Computed values

Calculations on SrZn2MgGa (space group I4mm) with DFT-HSE06 yield a density of states within about 0.2 eV of the Fermi energy of 0.381 states/eV per atom.
Calculations on VPt (space group P4/mmm) (+2% biaxial strain in the (001) plane, other dimensions held) with MEAM (force field) (remark: without LO-TO splitting) yield a highest Γ-point phonon frequency of 598 1/cm.
Calculations on tetragonal Ti3RuAl2 (space group P4/mmm, #123) with DFT-PBEsol yield a C33 of 124.4 GPa, a C44 of 70.87 GPa, an isotropically averaged Drude plasma energy of 3.536 eV, an in-plane Drude plasma frequency of 3.888 eV, a Drude plasma energy ħω_p along the c axis of 2.699 eV and a mean ρ0 × λ over crystal directions of 10.37 10⁻¹⁶ Ω m².
Calculations on hcp indium (space group P63/mmc, #194) with DFT-r2SCAN yield a lowest optical-branch frequency at the BZ center (negative for an imaginary mode) of 34.48 1/cm.
With AFQMC, we obtain for LiBeAs (space group P63mc) a crystal binding energy relative to isolated atoms of 3.280 eV per atom.
Calculations on orthorhombic RbCN (space group Pmmn, #59) with optB88-vdW yield a harmonic mean of the directional hole effective masses of 2.311 m_0.
Calculations on tetragonal Mg2La2Pd (space group I4/mmm, #139) (+3% isotropic strain within the (001) plane) with DFT-r2SCAN yield a cell volume per atom of 28 Å³ per atom.
Calculations on BiCuO4 (space group Cmmm) with HISS (remark: doubtful: it relaxed to a cell whose proportions differ from the given one's by over 8%) yield a theoretical energy band gap of 0.0 eV.
Calculations on monoclinic Na2In2OSe3 (space group C2, #5) with HLE16 (remark: doubtful) yield a harmonic mean of the directional hole effective masses of 2.585 m_0.
When unstrained MgTe (F-43m) is measured, the band gap is 3.67 eV (2 K). With r²SCAN+D3(BJ), we obtain for MgTe (space group R-3m) (+2% uniaxial strain along [11-20]) a theoretical energy band gap of 2.4 eV.
Calculations on TaPtGa (space group F-43m) with PET-OMat-S (machine-learned potential) (remark: without LO-TO splitting) yield a highest Γ-point phonon frequency of 194 1/cm.
Experiment gives CsNaSe (P4/nmm) a volume of 33.56 Å³/atom (diffraction). Calculations on CsNaSe (space group P-6m2) with DFT-HSE06 yield a cell volume per atom of 36 Å³ per atom.
Calculations on tetragonal Ba4CaTe5 (space group I4/mmm, #139) with DFT-r2SCAN yield a harmonic mean of the directional hole effective masses of 0.446 m_0.
With DFT-HSE06, we obtain for cubic MnFeNiGa (space group F-43m, #216) (at 5 GPa) (remark: doubtful: the run may have ended in a false, metastable or unconverged electronic or spin state) a lowest optical-branch frequency at the BZ center (negative for an imaginary mode) of -125.3 1/cm.
With TASK, we obtain for orthorhombic Cd6S5Se (space group Pmm2, #25) a harmonic mean of the directional hole effective masses of 0.502 m_0.
Calculations on monoclinic AgIrCuAl3 (space group P2/m, #10) with SevenNet-0 (machine-learned potential) yield a bulk modulus B0 of 102 GPa.
Experiment gives PbF2 (phase not stated) a cohesive energy of 244.2 kcal/mol. Calculations on PbF2 (space group Fm-3m) with AFQMC yield a crystal binding energy relative to isolated atoms of 4.179 eV per atom.
With DFT-PBEsol, we obtain for NaCl-type scandium phosphide a density of states within about 0.2 eV of the Fermi energy of 0.132 states/eV per atom.
Calculations on tetragonal nickel gallium sulfide (space group I-4, #82) with DFT-r2SCAN yield a formation energy from the elements of -0.7 eV per atom.
Calculations on monoclinic Cs2K3NaH4F2 (space group C2, #5) (+1.5% isotropic strain within the (001) plane) with DFT-r2SCAN yield a first-shell Na bond distance (max.) of 2.485 Å and a strain perpendicular to the (001) plane of -1.425 %.
With DFT-r2SCAN, we obtain for monoclinic Sc2InGaN4 (space group P2/m, #10) a bulk modulus B0 of 209 GPa.
With EAM (force field), we obtain for tetragonal TaAuAg (space group P4/nmm, #129) (remark: without LO-TO splitting) a highest Γ-point phonon frequency of 144 1/cm.
With DFT-HSE06, we obtain for InPS2Se2 (space group P1) a theoretical lowest direct bandgap of 3.225 eV.
Calculations on monoclinic gallium(III) sulfide (-1.5% strain along the [010] axis, no transverse cell relaxation) with DFT-PBEsol yield an energy difference ΔE with respect to the unstrained lattice of 0.941 meV/atom and a uniaxial stress (+ tensile, − compressive) of -0.965 GPa.
Calculations on cubic Sr2GaNbO6 (space group Fm-3m, #225) with vdW-DF2 yield a cell volume per atom of 13 Å³ per atom.
With DFT-r2SCAN, we obtain for monoclinic CdAsS2Br (space group C2/m, #12) an avg. NN distance at the As site (5 neighbors) of 2.608 Å.
Calculations on tetragonal LuMo5 (space group P4/mmm, #123) (uniaxial [100] strain of +1%) with HSE12+SOC yield a cell volume per atom of 17 Å³ per atom.
With PET-OMat-S (machine-learned potential), we obtain for trigonal CrHfWN3 (space group P3m1, #156) a lowest optical-branch frequency at the BZ center (negative for an imaginary mode) of 64.42 1/cm.
With MACE-MPA-0 (machine-learned potential), we obtain for tetragonal ZrPd2Zn (space group I4/mmm, #139) a cell volume per atom of 17 Å³ per atom.
Calculations on MgY2SiO6 (space group R-3) with DFT-r2SCAN (remark: without LO-TO splitting) yield a highest Γ-point phonon frequency of 785 1/cm.
With DFT-HSE06, we obtain for orthorhombic HfZrPd4 (space group Cmmm, #65) a cell volume per atom of 17 Å³ per atom.
Calculations on scheelite-type lutetium orthovanadate (-2.4% isotropic strain within the (110) plane) with SevenNet-0 (machine-learned potential) yield an energy difference ΔE with respect to the unstrained lattice of 8.055 meV/atom and an average in-plane stress (σxx + σyy)/2 (tensile > 0) of -4.484 GPa.